EAM (force field) gives Pd$_{5}$Pt (P$\bar{6}$2m) (on the lattice of Pd5Ni) a K$_{0}$ of 242 GPa.
PBEsol predicts that NbW2 (Fd-3m) has a K$_{0}$ of 262 GPa.
PET-MAD-S 1.6 (machine-learned potential) gives Sn$_{2}$Pb$_{3}$Se$_{3}$Te$_{2}$ (R$\bar{3}$m) a K$_{0}$ of 44 GPa.
r2SCAN predicts that K$_{5}$AuAs$_{2}$ (R$\bar{3}$m) has a K$_{0}$ of 21 GPa.
r2SCAN gives GaAlBSb$_{3}$ (Cm) a K$_{0}$ of 66 GPa.
EAM (force field) gives TiAg (R$\bar{3}$m) a K$_{0}$ of 109 GPa.
GFN1-xTB (tight binding) predicts that Pb$_{3}$HgSe$_{4}$ (P4/mmm) has a K$_{0}$ of 87 GPa.
PBEsol predicts that Cd$_{2}$MnPN$_{4}$ (Fmm2) has a K$_{0}$ of 165 GPa.
MACE-MPA-0 (machine-learned potential) gives La$_{4}$SbP$_{2}$Se (P2/m) a K$_{0}$ of 64 GPa.
PET-OMat-S (machine-learned potential) gives Zr3Pt (Cmcm) a K$_{0}$ of 114 GPa.
PBEsol gives Ba$_{4}$Mg$_{3}$Cu (P4/mmm) a K$_{0}$ of 20 GPa.
PBEsol gives Cd$_{2}$SiO$_{4}$ (cadmium orthosilicate) (Pbam) a K$_{0}$ of 183 GPa. Measurements on Cd2SiO4 (Fddd) find a bulk modulus of 119.2 GPa (single crystal, 298 K, single-crystal X-ray diffraction in a diamond-anvil cell to 9.51 GPa).
PET-OMat-S (machine-learned potential) gives Ni$_{2}$Co$_{7}$ (Immm) a K$_{0}$ of 170 GPa.
r2SCAN gives V$_{2}$GaSi (P6$_{3}$/mmc) a K$_{0}$ of 134 GPa.
MACE-MPA-0 (machine-learned potential) predicts that Ca4Ni4Ga (C2/m) has a K$_{0}$ of 47 GPa.
r2SCAN predicts that NaSnH (P2$_{1}$/m) has a K$_{0}$ of 21 GPa.
PBEsol gives AlIn$_{2}$N$_{2}$P (Imm2) a K$_{0}$ of 117 GPa.
r2SCAN predicts that LaZr$_{2}$Pb (Cmcm) has a K$_{0}$ of 66 GPa.
r2SCAN predicts that ZrCd$_{2}$Sb (I$\bar{4}$m2) has a K$_{0}$ of 87 GPa.
GFN1-xTB (tight binding) predicts that ordered GaP$_{0.2}$As$_{0.6}$Sb$_{0.2}$ (Imm2) has a K$_{0}$ of 59 GPa.
PBEsol predicts that ordered AgIn$_{0.5}$Ga$_{0.5}$O$_{2}$ (P$\bar{3}$m1) has a K$_{0}$ of 135 GPa.
rigid-ion Morse (force field) predicts that ordered Ba$_{0.8}$Ca$_{0.2}$O (I4/m) has a K$_{0}$ of 63 GPa.
PET-OMat-S (machine-learned potential) gives Ba$_{3}$PdO$_{4}$ (R$\bar{3}$c) a K$_{0}$ of 67 GPa.
SevenNet-l3i5 (machine-learned potential) gives Hf2Co3Ni4 (C2/m) a K$_{0}$ of 185 GPa.
MACE-MPA-0 (machine-learned potential) gives CoPtNiGa (P4/nmm) a K$_{0}$ of 183 GPa.
GFN1-xTB (tight binding) predicts that InAl4P4As (I-4) has a K$_{0}$ of 69 GPa.
HSE06 predicts that Ru$_{4}$Ir$_{5}$ (I4/mmm) has a K$_{0}$ of 384 GPa.
PET-OMAD-S (machine-learned potential) gives SrAg$_{6}$Si$_{2}$ (P4/mmm) a K$_{0}$ of 89 GPa.
r2SCAN gives CaBeAsH (P3m1) a K$_{0}$ of 68 GPa.
PBEsol predicts that Mg$_{3}$Au$_{4}$Al (I4/mmm) has a K$_{0}$ of 102 GPa.
MACE-MPA-0 (machine-learned potential) gives Sr$_{8}$NbRuO$_{12}$ (R$\bar{3}$) a K$_{0}$ of 92 GPa.
PET-MAD-S 1.6 (machine-learned potential) gives Ti$_{4}$ZrC$_{4}$ (I4/m) a K$_{0}$ of 182 GPa.